Calculated properties

Crystal, Symmetry, Case, Theory, Volume [Å³ per atom], experiment
AlB2-type tantalum diboride, -, +2.4% uniaxial strain along [11-20], PET-MAD-S 1.6 (machine-learned potential), 9, unstrained TaB2 (P6/mmm): volume = 8.90 Å³/atom (diffraction)
Ca₃GeO₅, I4/mcm, -, DFT-PBEsol, 13, -
Ag₂BeGeSe₄, Fmm2, -, DFT-r2SCAN, 23, -
Mg₂NSc, R3̄m, -, PET-OMat-S (machine-learned potential), 18, -
BaGe₆, Cmcm, -, DFT-r2SCAN, 24, "volume = 22.73 Å³/atom (293 K, diffraction)"
lithium hexafluorogermanate (Li₂GeF₆), P321, -, DFT-r2SCAN, 10, volume = 10.48 Å³/atom (diffraction)
α-quartz germanium oxide, P3₁21, -0.75% uniaxial strain along [1-100], DFT-r2SCAN, 14, unstrained GeO2 (P3221): volume = 13.53 Å³/atom (diffraction)
F₂KO₈RbSe₂, P1, -1% biaxial strain in the (010) plane, DFT-HSE06, 18, -
AlGaTe3, Pmm2, -, DFT-HSE06, 33, -
InS₃SbSe, P1, -, DFT-HSE06, 31, -
VWGe, P4/nmm, -, PET-OMat-S (machine-learned potential), 16, -
TlSe-type GaInTe₂, -, -, DFT-PBEsol, 28, -